Simulation summary

compound & space group & functional & result & observed \\
\hline
TaTi$_{2}$Ba$_{3}$O$_{9}$ & P$\bar{3}$m1, No. 164 & r2SCAN & Curie Weiss temperature 327 K & - \\
C8H5CuN7O2 & P-1 & r2SCAN+rVV10 & electron density of states mass 11 m_e; effective density of conduction states at 300 K 9.5e+20 per cm³; distance to the next conduction band of its spin 0.11 eV; distance to the conduction bottom of the other spin 0.94 eV; hole mass 25 m_e; hole mass within layers 19 m_e & - \\
ThLa$_{2}$CaN$_{4}$ & I4/mmm, No. 139 & r2SCAN shifted to the HSE06 gap & theoretical onset above band gap 0.59 eV; onset of direct absorption at 10 per μm 2.23 eV; direct absorption at 589 nm 6.9 per μm; efficiency of an ideal solar cell 0.5 μm thick by direct absorption 23.7 % & - \\
Ba2GeSbSe5 & Cmc21 & HSE06 & theoretical band gap with spin-orbit coupling 0.00 eV & - \\
IrNpPbO$_{6}$ & P$\bar{3}$1c, No. 163 & r2SCAN & hole mass (in the ab plane) 5.9 m_e; hole mass (along c) 5.4 m_e & - \\
Pt$_{2}$NiCo & P4/mmm, No. 123 & r2SCAN & mean interband ε2 from 800 to 2500 nm 35 & - \\
Sc$_{6}$NiSe$_{5}$ & C2/m, No. 12 & r2SCAN & field gradient Vzz (Ni) -0.88 ×10²¹ V/m²; field gradient's asymmetry (Ni) 0.59; quadrupole coupling size (Ni) 3.43 MHz; highest NQR line (Ni) 1.82 MHz & - \\
Zn$_{3}$CuTi$_{2}$ & Fmmm, No. 69 & r2SCAN & plasma frequency 3.47 eV; rms Fermi velocity 3.96 ×10⁵ m/s; resistivity times mean free path 17.4 ×10⁻¹⁶ Ω m²; lowest plasma frequency 2.41 eV; highest plasma frequency 4.84 eV; resistivity times mean free path along best axis 9.58 ×10⁻¹⁶ Ω m² & - \\
MgSb$_{4}$Se$_{7}$ & C2/m, No. 12 & r2SCAN+rVV10 & mean Bader basin volume (Mg) 6.2 Å³; mean Bader basin volume (Sb) 23.3 Å³; mean Bader basin volume (Se) 31.9 Å³ & - \\
η-InCu$_{2}$ & - & r2SCAN & interband ε2 (0.5 eV) 9.5; interband ε2 (0.75 eV) 6.9; interband ε2 (1 eV) 13; interband ε2 (1.25 eV) 17; interband ε2 (1.5 eV) 21; interband ε2 (2 eV) 35 & - \\
Os$_{2}$Ge$_{3}$ & Pbcn, No. 60 & HSE06 & theoretical band gap 1.3 eV & - \\
Tutton salt (NH$_{4}$)$_{2}$Be$_{2}$NiF$_{8}$·6H$_{2}$O & - & r2SCAN+U+rVV10 & electron density of states mass 15 m_e; effective density of conduction states at 300 K 1.4e+21 per cm³; distance to the next conduction band of its spin 0.00 eV; distance to the conduction bottom of the other spin 0.20 eV; hole mass 20 m_e; hole density of states mass 10 m_e & - \\
Ga$_{2}$Zn$_{4}$Ti$_{3}$ & C2/m, No. 12 & r2SCAN & reflectance (450 nm) 40 %; reflectance (550 nm) 42 %; reflectance (633 nm) 48 %; reflectance (650 nm) 49 % & - \\
ferroelectric NaNO$_{2}$ & - & HSE06 & theoretical least direct gap 4.58 eV; theoretical band gap with spin-orbit coupling 4.40 eV & optical gap = 3.14 eV (293.15 K, optical absorption edge), optical gap = 3.22 eV (77 K, optical absorption onset) \\
Ga$_{4}$IrFeSc$_{2}$ & Amm2, No. 38 & r2SCAN & states at the Fermi level 0.51 per eV per atom & - \\
Np$_{3}$LiNa$_{4}$N$_{8}$ & R$\bar{3}$m, No. 166 & r2SCAN shifted to the HSE06 gap & refractive index at 589 nm (across c) 3.54; refractive index at 589 nm (along c) 2.47 & - \\
C$_{18}$H$_{18}$N$_{2}$O$_{8}$ & P$\bar{1}$, No. 2 & r2SCAN+rVV10 & formation energy -0.4 eV/atom & - \\
HfTi2Nb & P4/mmm & r2SCAN & width of hyperbolic range 0.00 eV; mean interband ε2 from 800 to 2500 nm 46 & - \\
ZnIrCoFe & F$\bar{4}$3m, No. 216 & r2SCAN & formation energy -0.2 eV/atom & - \\
C$_{11}$H$_{10}$Br$_{2}$O$_{2}$ & P$\bar{1}$, No. 2 & r2SCAN + SOC & valence spin splitting 0.00 meV; valence spin splitting coefficient α 0.00 eV Å; conduction spin splitting 0.00 meV; conduction spin splitting coefficient α 0.00 eV Å & - \\
Ca$_{2}$NaKCl$_{6}$ & R3, No. 146 & r2SCAN+rVV10 shifted to the HSE06 gap & refractive index at long wavelengths 1.62; electronic permittivity 2.62; refractive index at 589 nm 1.64; birefringence at long wavelengths 0.005; birefringence at 589 nm 0.006; Abbe number 47 & - \\
PdCu2Ga8 & C2/m & r2SCAN & width of hyperbolic range 0.00 eV; mean interband ε2 from 800 to 2500 nm 83 & - \\
Ba2MnO4 & Pnma & r2SCAN+U & hole mass (along b) 14 m_e; hole mass (along a) 14 m_e & - \\
CaSb2F12 & C2 & r2SCAN+rVV10 & quadrupole coupling size (Sb) 70.2 MHz; highest NQR line (Sb) 20.8 MHz & - \\
PdRhBa$_{2}$Ge & P4/nmm, No. 129 & r2SCAN & field gradient Vzz (Rh) -2.08 ×10²¹ V/m²; field gradient's asymmetry (Rh) 0.00; field gradient Vzz (Pd) 1.76 ×10²¹ V/m²; field gradient's asymmetry (Pd) 0.00; quadrupole coupling size (Pd) 28.1 MHz; highest NQR line (Pd) 8.44 MHz & - \\
Ga$_{2}$Cu$_{2}$Se$_{3}$S & C2, No. 5 & r2SCAN & band centre from the valence band top (filled shells, Se 4p) -3.85 eV; electrons per atom (filled shells, S 3p) 4.7; band centre from the valence band top (filled shells, S 3p) -4.49 eV & - \\
GaZn$_{2}$PdMg & Cmcm, No. 63 & r2SCAN & shear modulus 35.0 GPa; Young's modulus 93.8 GPa; Poisson ratio 0.34; density 6.87 g/cm³; hydrostatic bulk modulus 95.6 GPa; universal anisotropy index 3.1 & - \\
hexagonal close-packed Rh & - & r2SCAN & states at the Fermi level 1.57 per eV per atom & - \\
CdBi$_{2}$O$_{4}$ & I4$_{1}$/amd, No. 141 & r2SCAN & formation energy -1.3 eV/atom & - \\
Zn$_{5}$PtY$_{6}$ & Cmmm, No. 65 & r2SCAN & formation energy -0.6 eV/atom & - \\
KInS2 & R-3m & r2SCAN & mean Bader basin volume (K) 20.7 Å³; mean Bader basin volume (In) 15.5 Å³; mean Bader basin volume (S) 29.9 Å³ & - \\
Au2GeBi & R3m & r2SCAN & volume 23 Å³/atom & - \\